Ti-Ta-In compound TiTaIn2 (space group P4/mmm) by r2SCAN => bulk modulus B0 117 GPa
(NH4)2RuCl6 (space group Fm-3m) by r²SCAN+rVV10 => computed direct gap Eg^dir 0.44 eV
cesium plutonium fluoride (CsPu2F7) (space group Cmmm) by HSE06 => computed direct gap Eg^dir 3.89 eV
Ca3Mn2Si3O12 (space group I41/a) by r²SCAN+U => net magnetic moment μ 0.00 μB/atom
WMo3Te4Se4 (space group P3m1) by r²SCAN+rVV10 => bulk modulus B0 45 GPa
SbP5O14 (space group Pnma) by HSE06 => computed bandgap energy 6.32 eV
starkeyite (MgSO4·4H2O) by r²SCAN+rVV10 shifted to the HSE06 gap => lowest photon energy with direct absorption coefficient α_dir ≥ 1 μm⁻¹ 8.04 eV, computed absorption onset relative to the band gap 0.61 eV, lowest photon energy with direct absorption coefficient α_dir ≥ 10 μm⁻¹ 9.37 eV, 589 nm absorption coefficient due to k-conserving transitions 0.00 per μm, η_max of an ideal 0.5 μm thick solar cell (direct transitions only) 0.0 %
Hf-Ru-Ir compound Hf2RuIr (space group P4/mmm) by r2SCAN => imaginary part of the interband dielectric function at 3 eV 14, imaginary part of the interband dielectric function at 5 eV 13
Li2NiMnTi2O8 (space group C2/m) by r²SCAN+U => Ni NQCC (absolute value) 2.10 MHz, position of the highest-frequency peak in the nickel NQR spectrum 1.07 MHz, zz component of the Mn electric-field-gradient tensor in its principal axis system 3.28 ×10²¹ V/m², EFG asymmetry parameter η at the Mn site 0.19, Mn NQCC (absolute value) 26.2 MHz, position of the highest-frequency peak in the manganese NQR spectrum 7.79 MHz
Sr2Mg4Ge3Si (space group P-4m2) by r2SCAN => closest Mg–Ge contact distance 2.61 Å, closest Mg–Si contact distance 2.71 Å, closest Sr–Mg contact distance 3.44 Å
silver gold telluride (AgAuTe2) (space group C2/m) by r²SCAN+rVV10 => Drude plasma energy ħΩ_p 5.03 eV, √⟨v_F²⟩ 8.09 ×10⁵ m/s, electrical resistivity times electron MFP 16.5 ×10⁻¹⁶ Ω m², lowest free-carrier plasma energy 3.18 eV, plasma frequency along the direction where it is highest 5.87 eV, ρλ product along the best axis 12.5 ×10⁻¹⁶ Ω m²
Ru-Ir compound Ru4Ir5 (space group I4/mmm) by r2SCAN => first-neighbor distance r(Ru–Ru) 2.64 Å, first-neighbor distance r(Ir–Ir) 2.68 Å
Pt-Cu-Al compound Pt5Cu2Al (space group Pbam) by r2SCAN => mean Bader atomic volume of platinum 17.7 Å^3, mean Bader atomic volume of copper 10.0 Å^3, mean Bader atomic volume of aluminum 4.7 Å^3
Sc-Mn-Ru-Al compound ScMnRuAl (space group F-43m) by r2SCAN => average Bader charge of Sc 1.43 e, average Bader charge of Mn -0.23 e, average Bader charge of Ru -2.26 e, average Bader charge of Al 1.06 e
strontium rhodium gallium arsenide (Sr2Rh4GaAs3) (space group P-4m2) by r2SCAN (remark: metallic, and in good metals electrons carry most of the heat) => K/G 2.71, longitudinal acoustic velocity 4.78 km/s, transverse sound velocity 2.38 km/s, vm 2.67 km/s, characteristic Debye temperature Θ 300 K, κL,min 0.76 W/(m·K)
Hf-Ir-Al compound Hf2Ir2Al (space group Immm) by r2SCAN => mean Bader atomic volume of hafnium 13.8 Å^3, mean Bader atomic volume of iridium 26.9 Å^3, mean Bader atomic volume of aluminum 7.2 Å^3
hafnium titanium selenide (HfTiSe4) (space group P2/m) by r²SCAN+rVV10 => elastic stiffness constant C11 39.3 GPa, elastic stiffness constant C12 9.9 GPa, elastic stiffness constant C13 10.2 GPa, elastic stiffness constant C22 125 GPa, elastic stiffness constant C23 26.6 GPa, elastic stiffness constant C33 127 GPa
sodium aluminum sulfide (Na3AlS3) (space group P21/c) by r2SCAN => mean Bader atomic volume of sodium 9.9 Å^3, mean Bader atomic volume of aluminum 5.0 Å^3, mean Bader atomic volume of sulfur 40.2 Å^3
SmDyNBrCl2 (space group C2/m) by r²SCAN+rVV10 => b-axis electron effective mass 1.1 mₑ, effective mass mn* for electrons 11° away from the a axis 1.5 mₑ, electron effective mass at 11° from the normal to the ab plane 4.5 mₑ
KCuGaF6 (space group Pnma) by r²SCAN+U => Cu NQCC (absolute value) 139 MHz, position of the highest-frequency peak in the copper NQR spectrum 70.9 MHz, zz component of the Ga electric-field-gradient tensor in its principal axis system 4.94 ×10²¹ V/m², EFG asymmetry parameter η at the Ga site 0.20, Ga NQCC (absolute value) 20.4 MHz, position of the highest-frequency peak in the gallium NQR spectrum 10.3 MHz
Na4MnPu3S8 (space group R-3m) by r2SCAN => barycentre of the filled part of the S 3p band referenced to the Fermi energy -2.89 eV
C16H17F3N2O2 (space group P-1) by r²SCAN + spin-orbit coupling => spin-splitting energy ΔE (VB) 0.00 meV, linear-in-k valence-band spin-splitting parameter 0.00 eV Å, SOC-induced conduction-band spin splitting 0.00 meV, CB spin-splitting coefficient α 0.00 eV Å
SrRh2GeAs (space group I4mm) by r2SCAN => (ρλ)_max (worst transport axis) 18.7 ×10⁻¹⁶ Ω m²
Tl2SeO4 (space group P212121) by r2SCAN => computed bandgap energy 3.85 eV
Y-Sc-Zn compound YScZn4 (space group F-43m) by r2SCAN => unscreened Drude plasma energy 4.16 eV, first (lowest) plasmon energy 13.46 eV, −ε1/ε2 at 633 nm 0.69, percentage of solar radiation absorbed by an opaque slab 37 %, T_vis of a 10 nm film 38 %, average interband ε₂ between 800 and 2500 nm 49
potassium zirconium oxide (K4ZrO4) (space group P-1) by r2SCAN => zz component of the Zr electric-field-gradient tensor in its principal axis system -4.73 ×10²¹ V/m², EFG asymmetry parameter η at the Zr site 0.52, Zr NQCC (absolute value) 20.1 MHz, position of the highest-frequency peak in the zirconium NQR spectrum 5.76 MHz
NpCl3 (space group P63/m) by r²SCAN+U => average volume per atom 26.0 Å³ per atom; vs experiment: volume = 25.36 Å³/atom (diffraction)
L12 MnNi3 by r2SCAN => absorption cross section per particle volume (C_abs/V) for a small sphere immersed in water, 400 to 700 nm 10 μm²/μm³, absorption cross section per particle volume (C_abs/V) for a small sphere immersed in water, 700 to 1350 nm 5.9 μm²/μm³
C21H14BrFO2S (space group P-1) by r²SCAN+rVV10 => closest C–H contact distance 1.08 Å, closest C–F contact distance 1.35 Å, closest C–O contact distance 1.36 Å, first-neighbor distance r(C–C) 1.38 Å, closest O–S contact distance 1.50 Å, closest C–Br contact distance 1.91 Å
antiperovskite Fe3RhN (space group Pm-3m) by r2SCAN => absorption cross section per particle volume (C_abs/V) for a small sphere immersed in water, 400 to 700 nm 12 μm²/μm³, absorption cross section per particle volume (C_abs/V) for a small sphere immersed in water, 700 to 1350 nm 6.1 μm²/μm³
potassium lithium bismuth chloride (KLiBiCl5) (space group C2/c) by r²SCAN+rVV10 => Li NQCC (absolute value) 0.030 MHz, position of the highest-frequency peak in the lithium NQR spectrum 0.016 MHz, zz component of the Bi electric-field-gradient tensor in its principal axis system 13.4 ×10²¹ V/m², EFG asymmetry parameter η at the Bi site 0.18, Bi NQCC (absolute value) 136 MHz, position of the highest-frequency peak in the bismuth NQR spectrum 22.7 MHz
spinel zinc aluminum sulfide by r2SCAN => zz component of the Zn electric-field-gradient tensor in its principal axis system 0.00 ×10²¹ V/m², zz component of the Al electric-field-gradient tensor in its principal axis system -0.178 ×10²¹ V/m², EFG asymmetry parameter η at the Al site 0.00, Al NQCC (absolute value) 0.631 MHz, position of the highest-frequency peak in the aluminum NQR spectrum 0.189 MHz, zz component of the S electric-field-gradient tensor in its principal axis system 2.87 ×10²¹ V/m²